First-principles data

Compound; Space group; Case; observed; Functional; Calculated lowest direct band-gap energy E_dir [eV]
trigonal ordered Cd0.5Zn0.5O; P3m1, no. 156; +1.5% shear, axes [0001] and [1-100]; -; PBE0; 1.963
hexagonal TiO2; P6222, no. 180; -; TiO2 (anatase, I41/amd): smallest direct gap 3.5 eV; r2SCAN; 3.860
tetragonal ordered In0.5Al0.5P; P-4m2, no. 115; (001) biaxial strain, ε = -0.8%; In0.5Al0.5P (alloy, F-43m): smallest direct gap 2.69 eV (film, 5 K); GW (G0W0 from PBE); 2.298
ZrHfO4; P-4m2; +2% biaxial strain in the (001) plane; -; HSE06@PBE; 5.997
SnSi4C5; P3m1; -1% uniaxial strain along [0001]; -; GFN1-xTB (tight binding); 2.529
hexagonal GeSe; P63mc, no. 186; -; GeSe (Pnma): smallest direct gap 1.15 eV (single crystal, room-temperature absorption); HSE06; 1.707
orthorhombic BaCl2; -; (100) biaxial strain, ε = +1.5%; -; HSE06@PBE; 6.415
cubic SnCs2Br6; -; -; -; LDA; 0.694
hexagonal AlN; P-6m2, no. 187; -; AlN (F-43m): smallest direct gap 5.93 eV (film, spectroscopic ellipsometry); r2SCAN0; 4.006
trigonal ordered AlSe0.75S0.25; P3m1, no. 156; -; -; HSE06@PBE; 3.069
cubic CsO4Cl; F-43m; -; -; GW (G0W0 from PBEsol); 8.632
monoclinic ZnSnMg6Se8; C2/m, no. 12; (001) biaxial strain, ε = -2%; -; HSE06@PBE; 2.143
orthorhombic BeCdF4; Cmmm, no. 65; -; -; GW (G0W0 from PBE); 7.544
tetragonal Al2GaInN4; P-42m, no. 111; -; -; LDA; 2.079
tetragonal ordered Hg0.2Cd0.8Te; I-4, no. 82; -; Hg0.2Cd0.8Te (alloy, F-43m): band gap 1.05 eV (300 K, optical transmission); r2SCAN; 0.802
KF; Fm-3m; -; band gap 10.9 eV; HSE06@PBE; 8.082
rhombohedral AlYO3; R-3c, no. 167; -; -; PBE; 5.116
tetragonal ordered Sn0.5Ge0.5C7; P-4m2, no. 115; under 4 GPa pressure; -; GFN1-xTB (tight binding); 3.713
orthorhombic GaAl2P3; Imm2, no. 44; -; -; PBEsol; 1.779
trigonal Cd2PbTe3; P3m1, no. 156; in the unit cell of HgCd2Te3; -; HSE06; 1.870
tetragonal Sn2TiZrBa4O12; I4/mmm, no. 139; -; -; revPBE; 2.289
ζ-Nb2O5; -; -1.6% [010] uniaxial strain; unstrained Nb2O5 (orthorhombic, Pbam): band gap 3.5 eV; PBE; 2.699
orthorhombic ZnBe3O4; Amm2, no. 38; +2.25% [010] uniaxial strain; -; HSE06@PBE; 5.388
cubic ordered Cd0.75Zn0.25S; P-43m, no. 215; -; -; HSE06@PBE; 2.306
InNbO2Te2; P21; +2% uniaxial strain along [001], other dimensions held; -; HSE06@PBE; 1.084
orthorhombic ordered Ga0.5Al0.5N; Pmn21, no. 31; -; -; PBE; 2.977
orthorhombic BiNa3O4; Cmmm, no. 65; -; BiNa3O4 (monoclinic, P2/c): band gap 2.61 eV (powder); PBEsol; 0.889
trigonal ordered Sc0.25Al0.75N; P3m1, no. 156; -; -; r2SCAN; 3.413
SrPbTiSnO6; Pmmm; on the lattice of BaSrTiSnO6; -; r2SCAN; 3.078
orthorhombic Pb2Cs2Cl3IBr2; Pmm2, no. 25; (001) biaxial strain, ε = +2%; -; PBE; 1.612
corundum-type In2O3; R-3c; -; In2O3 (Ia-3): band gap 2.7 eV; PBE0@PBE; 3.366
tetragonal Zn2HgMgTe4; P-4m2, no. 115; -2.25% [100] uniaxial strain; -; PBE; 0.587